We ran EAM (force field) on CuAl<sub>5</sub> in P-3m1, no. 164 (uniaxial [0001] strain of -3%) and found that its mean atomic volume is 16 A^3/atom.
We ran DFT-r2SCAN on Ca<sub>2</sub>LaCP in P4mm, no. 99 (-0.75% equibiaxial strain in (001)) and found that its mean atomic volume is 25 A^3/atom.
When In<sub>3</sub>Al in P-6m2, no. 187 is calculated with SevenNet-l3i5 (machine-learned potential), the mean atomic volume is 25 A^3/atom.
We ran SCAN on rutile-type IrO<sub>2</sub> (uniaxial [001] strain of +1%) and found that its mean atomic volume is 11 A^3/atom. Experimentally, unstrained IrO2 (P42/mnm) has a volume of 10.68 Å³/atom (diffraction).
We ran DFT (LDA) on GeInSbTe<sub>4</sub> in I-4m2, no. 119 and found that its mean atomic volume is 30 A^3/atom.
When anatase TiO<sub>2</sub> (+3% equibiaxial strain in (001)) is calculated with rigid-ion Morse (force field), the mean atomic volume is 12 A^3/atom. Experiment gives unstrained TiO2 (I41/amd) a volume of 11.36 Å³/atom (diffraction).
We ran SevenNet-l3i5 (machine-learned potential) on GeC in Pnnm and found that its mean atomic volume is 13 A^3/atom.
We ran DFT-PBEsol on PbIrPAs in P3m1, no. 156 (-2% equibiaxial strain in (0001)) and found that its mean atomic volume is 23 A^3/atom.
We ran SevenNet-0 (machine-learned potential) on Pt<sub>3</sub>NiSi<sub>4</sub> in Cmc2<sub>1</sub>, no. 36 and found that its mean atomic volume is 15 A^3/atom.
When La2ScInO6 in P21/c is calculated with DFT-r2SCAN, the mean atomic volume is 14 A^3/atom.
We ran DFT-PBEsol on In3GaP3Sb in Pm and found that its mean atomic volume is 26 A^3/atom.
When MgZn5Se3Te3 in P3m1 is calculated with CHGNet 0.3.0 (machine-learned potential), the mean atomic volume is 27 A^3/atom.
When fluorite-type Al<sub>2</sub>Cu is calculated with EAM (force field), the mean atomic volume is 17 A^3/atom. Experiment gives Al2Cu (I4/mcm) a volume of 14.96 Å³/atom (diffraction).
We ran DFT (LDA) on YGa<sub>2</sub>AlN<sub>4</sub> in Pm, no. 6 (-2.4% equibiaxial strain in (001)) and found that its mean atomic volume is 12 A^3/atom.
We ran PET-MAD-S 1.6+D3(BJ) (machine-learned potential) on BiSbTe3 in R3m and found that its mean atomic volume is 34 A^3/atom.
When SbTe<sub>2</sub>I in Pmma, no. 51 is calculated with PET-MAD-S 1.6 (machine-learned potential), the mean atomic volume is 38 A^3/atom.
When Si-III (pressurized to 1.5 GPa) is calculated with DFT-PBEsol, the mean atomic volume is 18 A^3/atom. When Si (Ia-3) at ambient pressure is measured, the volume is 18.26 Å³/atom (diffraction).
We ran DFT (LDA) on 2H-ZnS (wurtzite starting geometry) and found that its mean atomic volume is 19 A^3/atom. As measured, it has a volume of 19.81 Å³/atom (diffraction).
When LiNbO3-type LiTaO<sub>3</sub> (uniaxial [11-20] strain of +1%) is calculated with CHGNet 0.3.0 (machine-learned potential), the mean atomic volume is 11 A^3/atom. In experiments on unstrained LiTaO3 (R3c), the volume is 10.57 Å³/atom (293 K, diffraction).
We ran DFT-PBE on TeSe in C2, no. 5 (ordered C2 structure with 100% unlike-atom pairs) and found that its mean atomic volume is 32 A^3/atom.
We ran PET-OMat-S (machine-learned potential) on SmMn<sub>2</sub>Si<sub>2</sub> in I4/mmm, no. 139 and found that its mean atomic volume is 16 A^3/atom.
We ran DFT-PBE on TaNbP<sub>2</sub>O<sub>10</sub> in Pm, no. 6 and found that its mean atomic volume is 14 A^3/atom.
We ran CHGNet 0.3.0 (machine-learned potential) on Ca<sub>3</sub>Hg<sub>2</sub> in P4/mbm, no. 127 (+1.5% equibiaxial strain in (110)) and found that its mean atomic volume is 31 A^3/atom.
When YSc2In2N5 in R-3m is calculated with DFT-PBEsol, the mean atomic volume is 12 A^3/atom.
We ran SevenNet-l3i5 (machine-learned potential) on 24R-SiC in R3m, no. 160 and found that its mean atomic volume is 10 A^3/atom. As measured, SiC (R3m) has a volume of 10.37 Å³/atom (24-layer polytype, diffraction).
We ran SevenNet-l3i5 (machine-learned potential) on InGaN<sub>2</sub> in P3m1, no. 156 (-1% equibiaxial strain in (0001)) and found that its mean atomic volume is 14 A^3/atom.
When La<sub>2</sub>ScAlO<sub>6</sub> in P4/mmm, no. 123 is calculated with PET-OMat-S (machine-learned potential), the mean atomic volume is 12 A^3/atom.
We ran PET-MAD-S 1.6 (machine-learned potential) on alpha-TiO and found that its mean atomic volume is 11 A^3/atom. In experiments on TiO (C2/m), the volume is 10.80 Å³/atom (diffraction).
We ran PET-OMAD-S (machine-learned potential) on Cs<sub>2</sub>AuInBr<sub>6</sub> in P4/mmm, no. 123 and found that its mean atomic volume is 33 A^3/atom.
We ran MACE-MPA-0 (machine-learned potential) on MgZnAl<sub>4</sub>S<sub>8</sub> in F-43m, no. 216 and found that its mean atomic volume is 19 A^3/atom.
We ran DFT-PBEsol on Pb<sub>3</sub>F<sub>5</sub>I in Cmc2<sub>1</sub>, no. 36 (pressurized to 3 GPa) and found that its mean atomic volume is 18 A^3/atom.
When Pb<sub>2</sub>HfTiO<sub>6</sub> in Pmm2, no. 25 (-0.8% equibiaxial strain in (001)) is calculated with MACE-MPA-0 (machine-learned potential), the mean atomic volume is 14 A^3/atom.